Compound	Symmetry	System	Theory	Remark	Result	experimental value
cubic VSrO3	-	non-spin-polarized	PBE	-	lattice constant a 3.858 Å; density 5.393 g/cm³; mean distance to the nearest neighbour 2.089 Å	VSrO3 (Pm-3m): a = 3.84 Å (diffraction)
ordered Zr0.5Ti0.5N	P4/mmm	(001) in-plane biaxial strain of -2.4%, no out-of-plane cell relaxation	PBEsol	without LO-TO splitting	highest zone-center phonon frequency 655 cm-1	-
HfZr4NbN6	Cm	-1.5% biaxial strain in the (001) plane	r2SCAN	-	theoretical band gap 0.00 eV	-
MnTiSr2O6	P4/mmm	+0.8% equibiaxial strain in (001)	PBE	not the ground state	volume 11.9 Å³/atom	-
InSbSTe2	-	freestanding sheet	PBEsol	doubtful	ionization energy 5.72 eV	-
MoW2S6	-	freestanding sheet, both in-plane lattice constants changed by -0.5%	PBE	-	mean electron effective mass 0.41 m_e	-
Sc2YN3	P-3m1	under uniaxial strain of +0.8% in the [1-100] direction	PBE	-	mean transverse strain -0.157 %	-
Sb2SSeI2	-	freestanding sheet, both in-plane lattice constants changed by +1.5%	HSE06@PBE	-	electron affinity 4.20 eV	-
SrSb2V2O9	Aea2	-	PBE+U	-	volume 14.9 Å³/atom	-
PbSnSe2	P4/mmm	-	PBE	doubtful	shear modulus (Hill average) 28.31 GPa; Young's modulus (Hill average) 70.94 GPa; elastic constant C11 83.54 GPa; elastic constant C12 47.70 GPa; elastic constant C13 11.83 GPa; elastic constant C33 121.1 GPa	-
V3NbTa2N6	P-6	+3% equibiaxial strain in (0001)	r2SCAN	-	volume 11.0 Å³/atom	-
hexagonal NiS	-	under uniaxial strain of -1% in the [1-100] direction	SevenNet-l3i5 (machine-learned potential)	-	lowest optical phonon at the zone centre (negative if imaginary) 93.38 cm⁻¹	-
In2Ag3Ni3	Pm	-	r2SCAN	-	theoretical band gap 0.00 eV	-
AlNi2O4	Fd-3m	-	PBE+U	-	lattice constant a 8.213 Å	-
AgCoAlF6	P321	-	PBE+U	-	net magnetic moment 0.33 μB/atom	-
TaC	R3m	-	r2SCAN	-	density of states within about 0.4 eV of the Fermi level 0.377 states/eV per atom	-
IrRu	P-6m2	(0001) in-plane biaxial strain of -3.6%, no out-of-plane cell relaxation	PBEsol	-	density of states within about 0.2 eV of the Fermi level 0.871 states/eV per atom; mean Fermi velocity 5.789 10⁵ m/s; energy relative to the unstrained cell 109.0 meV/atom; mean in-plane stress, positive in tension -39.77 GPa	-
full-Heusler AlFeCo2	-	-	SCAN	-	net magnetic moment 1.25 μB/atom	saturation moment per atom 1.35 μB (polycrystal, 4.2 K, SQUID magnetometry)
InBr	Cmcm	under uniaxial strain of +1% in the [100] direction	rev-vdW-DF2	-	volume 32.3 Å³/atom	unstrained InBr (Cmcm): volume 32.67 Å³/atom (diffraction)
ZrCo2SrO6	P4/mmm	-	optB88-vdW	-	theoretical band gap 0.00 eV	-
AlYScN3	I4mm	-	PW91	-	mean electron effective mass 0.20 m_e	-
Cd4HgSe2Te3	Imm2	+1% biaxial strain in the (100) plane, other dimensions held	PBEsol	-	mean distance to the nearest neighbour 2.749 Å; shortest distance from Hg to its first shell of neighbours 2.823 Å; longest distance from Hg to its first shell of neighbours 2.823 Å	-
KInClBr	P4mm	+1% biaxial strain in the (100) plane	PBE	-	energy relative to the unstrained cell 0.943 meV/atom; mean in-plane stress, positive in tension 0.494 GPa	-
ZrPb2GeO6	Amm2	-1.2% equibiaxial strain in (100)	PBE	-	energy relative to the unstrained cell 1.135 meV/atom; mean in-plane stress, positive in tension -1.103 GPa	-